{"formula": "MgZn2", "sg": "Cmcm, no. 63", "xc": "PBEsol", "atomic volume [Å3/atom]": 16, "observed": "MgZn2 (P63/mmc): volume = 16.23 Å³/atom (diffraction)"}
{"formula": "B2 TiCo", "sg": "Pm-3m, no. 221", "xc": "RPBE", "remark": "doubtful", "atomic volume [Å3/atom]": 13}
{"formula": "iron diarsenide", "sg": "Pnnm, no. 58", "xc": "LDA", "atomic volume [Å3/atom]": 14, "observed": "volume = 15.24 Å³/atom (diffraction)"}
{"formula": "MgZnTe2", "sg": "P3m1, no. 156", "xc": "r2SCAN", "atomic volume [Å3/atom]": 31}
{"formula": "LiBeAs", "sg": "P4/nmm, no. 129", "xc": "PET-MAD-S 1.6+D3(BJ) (machine-learned potential)", "atomic volume [Å3/atom]": 14, "observed": "volume = 14.57 Å³/atom (diffraction)"}
{"formula": "SnSi4Ge5", "sg": "Imm2, no. 44", "xc": "GFN1-xTB (tight binding)", "atomic volume [Å3/atom]": 24}
{"formula": "SiSn", "sg": "P6_3mc, no. 186", "xc": "PBEsol", "atomic volume [Å3/atom]": 27}
{"formula": "LiSc2NbO6", "sg": "Pm", "xc": "PBEsol", "atomic volume [Å3/atom]": 14}
{"formula": "CsRbSnI6", "sg": "F-43m, no. 216", "xc": "BLYP", "atomic volume [Å3/atom]": 54}
{"formula": "CdZnGa4O8", "sg": "C2/m, no. 12", "xc": "PBE", "atomic volume [Å3/atom]": 11}
{"formula": "3R-tungsten disulphide", "xc": "LDA", "atomic volume [Å3/atom]": 17, "observed": "volume = 17.74 Å³/atom (diffraction)"}
{"formula": "niobium metal", "xc": "PBE", "atomic volume [Å3/atom]": 18, "observed": "volume = 18.56 Å³/atom (diffraction)"}
{"formula": "spinel MnRh2O4", "xc": "MACE-MPA-0 (machine-learned potential)", "remark": "not the ground state", "atomic volume [Å3/atom]": 12}
{"formula": "CaMg2As2", "sg": "C2/m, no. 12", "xc": "PET-MAD-S 1.6 (machine-learned potential)", "atomic volume [Å3/atom]": 23, "observed": "CaMg2As2 (P-3m1): volume = 23.26 Å³/atom (diffraction)"}
{"formula": "PbSnS2", "sg": "C2/m, no. 12", "xc": "PBEsol", "atomic volume [Å3/atom]": 25}
{"formula": "Hf6CoNi3Si6", "sg": "Cm, no. 8", "xc": "PBEsol", "atomic volume [Å3/atom]": 15}
{"formula": "CsK3P2O6F2", "sg": "Pmn2_1, no. 31", "xc": "PBEsol", "atomic volume [Å3/atom]": 18}
{"formula": "Rb2Mg8YLuSb8", "sg": "C2/m, no. 12", "xc": "PBEsol", "atomic volume [Å3/atom]": 29}
{"formula": "Ca3MgO4", "sg": "Pm-3m, no. 221", "xc": "MACE-MPA-0 (machine-learned potential)", "atomic volume [Å3/atom]": 13}
{"formula": "B2NP", "sg": "R3m, no. 160", "xc": "PBEsol", "atomic volume [Å3/atom]": 9}
{"formula": "CdSnAsP", "sg": "I2_12_12_1, no. 24", "xc": "PBE", "atomic volume [Å3/atom]": 28}
{"formula": "BiSbS2I2", "sg": "Pmn21", "xc": "r2SCAN+D3(BJ)", "atomic volume [Å3/atom]": 31}
{"formula": "Hf2MoWO10", "sg": "Cm, no. 8", "xc": "PBEsol", "atomic volume [Å3/atom]": 14}
{"formula": "MgPbO2", "sg": "P4mm, no. 99", "xc": "rev-vdW-DF2", "atomic volume [Å3/atom]": 18}